DFT results

Formula; Symmetry; System; Method; Remark; Result; experimental value
CsCl-type YIr; -; -; DFT-PBEsol; -; "cell length a 3.384 Å; density 12.05 g/cm3; mean nearest-neighbour (NN) spacing 2.930 Å; average distance between Ir and its 8 nearest neighbours 2.930 Å"; a = 3.4 Å (diffraction)
C3 Ca3 Se1; P-6m2; -; DFT-HSE06; -; "cell length a 4.079 Å; unit-cell edge length c 9.241 Å; density 2.933 g/cm3; mean nearest-neighbour (NN) spacing 2.124 Å; minimum first-shell coordination distance d_min of Se 2.965 Å; maximum distance from Se to its first-shell neighbors 2.965 Å"; -
AsS2; P21; -; r²SCAN+D3(BJ); -; "cell length a 7.161 Å; b-axis length 10.01 Å; unit-cell edge length c 7.920 Å; density 3.385 g/cm3; mean nearest-neighbour (NN) spacing 2.179 Å; β (conventional cell) 106.2 deg"; a = 7.916, b = 9.937, c = 7.118 Å (on the paper's own axes)
Au4Ag3 intermetallic; I4/mmm; -; DFT-r2SCAN; -; "cell length a 2.916 Å; unit-cell edge length c 28.67 Å; density 15.14 g/cm3; mean nearest-neighbour (NN) spacing 2.897 Å"; -
Y3ScO; Pm-3m; -; DFT-r2SCAN; -; "cell length a 4.875 Å; density 4.696 g/cm3; mean nearest-neighbour (NN) spacing 2.639 Å; average distance between Sc and its 12 nearest neighbours 3.447 Å"; -
potassium thallium tin bromide KTlSn2Br6; R3; -; DFT-HSE06; -; "cell length a 8.308 Å; unit-cell edge length c 20.35 Å; density 3.934 g/cm3; mean nearest-neighbour (NN) spacing 2.873 Å"; -
Al5 As3 In2 P4; R3m; -; DFT-r2SCAN; -; "cell length a 4.011 Å; unit-cell edge length c 69.19 Å; density 3.686 g/cm3; mean nearest-neighbour (NN) spacing 2.435 Å"; -
C4 Hf2 Si1 Ti1; P3m1; pressure: 2 GPa; DFT-HSE06; -; "cell length a 3.393 Å; unit-cell edge length c 10.93 Å; density 7.328 g/cm3; mean nearest-neighbour (NN) spacing 2.012 Å; minimum first-shell coordination distance d_min of C 1.898 Å; maximum distance from C to its first-shell neighbors 2.207 Å"; -
cobalt germanide CoGe2; Cmce; (001) biaxial strain, ε = -0.75%; DFT-r2SCAN; -; "cell length a 10.71 Å; b-axis length 5.561 Å; unit-cell edge length c 5.633 Å; density 8.085 g/cm3; mean nearest-neighbour (NN) spacing 2.437 Å; minimum first-shell coordination distance d_min of Ge 2.432 Å"; unstrained CoGe2 (face-centered orthorhombic): density 7.5 g/cm³
1T-PdSe2; -; -; DFT-r2SCAN; -; "cell length a 3.762 Å; unit-cell edge length c 5.020 Å; density 7.133 g/cm3; mean nearest-neighbour (NN) spacing 2.527 Å; average distance between Se and its 3 nearest neighbours 2.527 Å"; PdSe2 (distorted pyrite-type orthorhombic, Pbca): density 6.77 g/cm³
potassium sodium thallium iodide KNaTl2I4; P2/m; ε_[100] = +3%, uniaxial; DFT-r2SCAN; -; "cell length a 8.715 Å; b-axis length 4.839 Å; unit-cell edge length c 8.445 Å; density 4.828 g/cm3; mean nearest-neighbour (NN) spacing 3.419 Å; minimum first-shell coordination distance d_min of Na 3.353 Å"; -
tungsten phosphide WP; P-6m2; -; DFT-r2SCAN; -; "cell length a 3.233 Å; unit-cell edge length c 3.197 Å; density 12.33 g/cm3; mean nearest-neighbour (NN) spacing 2.457 Å; average distance between P and its 6 nearest neighbours 2.457 Å"; WP (MnP-type, Pnma): density 12.3 g/cm³
Ag2ZnGa intermetallic; Fmmm; -; DFT-r2SCAN; -; "cell length a 5.761 Å; b-axis length 5.768 Å; unit-cell edge length c 7.804 Å; density 8.986 g/cm3; mean nearest-neighbour (NN) spacing 2.821 Å; average distance between Ga and its 12 nearest neighbours 2.842 Å"; -
As2 K3 Na6 P1; Immm; (010) biaxial strain, ε = +1.5%; DFT-HSE06; -; "cell length a 5.250 Å; b-axis length 7.228 Å; unit-cell edge length c 15.74 Å; density 2.425 g/cm3; mean nearest-neighbour (NN) spacing 3.156 Å; minimum first-shell coordination distance d_min of K 3.158 Å"; -
copper zinc indium selenide Cu2ZnIn2Se5; Cm; -; DFT-r2SCAN; -; "cell length a 21.27 Å; b-axis length 4.104 Å; unit-cell edge length c 5.763 Å; density 5.602 g/cm3; mean nearest-neighbour (NN) spacing 2.454 Å; β (conventional cell) 105.7 deg"; -
CsMgSbBr6; P312; at 1.5 GPa; DFT-r2SCAN; doubtful: two programs disagree under PBEsol; "cell length a 7.090 Å; unit-cell edge length c 7.450 Å"; -
As2 La2 O2 Pd1 Zn1; P-4m2; -; DFT-r2SCAN; -; "cell length a 4.107 Å; unit-cell edge length c 8.917 Å; density 6.972 g/cm3; mean nearest-neighbour (NN) spacing 2.461 Å; minimum first-shell coordination distance d_min of As 2.538 Å; maximum distance from As to its first-shell neighbors 2.538 Å"; -
indium aluminum nitride InAl2N3; P-3m1; ε_[11-20] = +1.6%, uniaxial; DFT-r2SCAN; -; "cell length a 3.002 Å; unit-cell edge length c 7.444 Å; density 5.965 g/cm3; mean nearest-neighbour (NN) spacing 2.078 Å; minimum first-shell coordination distance d_min of In 2.260 Å; maximum distance from In to its first-shell neighbors 2.279 Å"; -
SnBr2I2; C2/c; at 3 GPa; r²SCAN+D3(BJ); -; "cell length a 12.64 Å; b-axis length 5.538 Å; unit-cell edge length c 10.75 Å; density 5.242 g/cm3; mean nearest-neighbour (NN) spacing 2.540 Å; minimum first-shell coordination distance d_min of Br 2.467 Å"; SnBr2I2 (phase not stated) at ambient pressure: density 3.631 g/cm³ (288 K)
C1 Ge1 Si6 Sn4; C2; -; DFT-r2SCAN; -; "cell length a 5.651 Å; b-axis length 17.07 Å; unit-cell edge length c 5.650 Å; density 4.435 g/cm3; mean nearest-neighbour (NN) spacing 2.304 Å; β (conventional cell) 90.28 deg"; -
silver indium aluminum telluride Ag2InAlTe4; I-4; -; DFT-r2SCAN; -; "cell length a 6.447 Å; unit-cell edge length c 12.47 Å; density 5.564 g/cm3; mean nearest-neighbour (NN) spacing 2.700 Å"; -
Co2Sn3Pb intermetallic; Fmm2; pressure: 2 GPa; DFT-r2SCAN; -; "cell length a 5.459 Å; b-axis length 9.031 Å; unit-cell edge length c 8.925 Å; density 10.28 g/cm3; mean nearest-neighbour (NN) spacing 2.709 Å; minimum first-shell coordination distance d_min of Pb 2.765 Å"; -
Al2 As1 Ga1 P2; I-4m2; -; DFT-r2SCAN; -; "cell length a 3.912 Å; unit-cell edge length c 16.60 Å; density 3.406 g/cm3; mean nearest-neighbour (NN) spacing 2.385 Å; minimum first-shell coordination distance d_min of P 2.375 Å; maximum distance from P to its first-shell neighbors 2.379 Å"; -
PbClBr; P3m1; -; r²SCAN+rVV10; -; "cell length a 4.372 Å; unit-cell edge length c 5.959 Å; density 5.431 g/cm3; mean nearest-neighbour (NN) spacing 2.954 Å; average distance between Br and its 3 nearest neighbours 3.040 Å"; -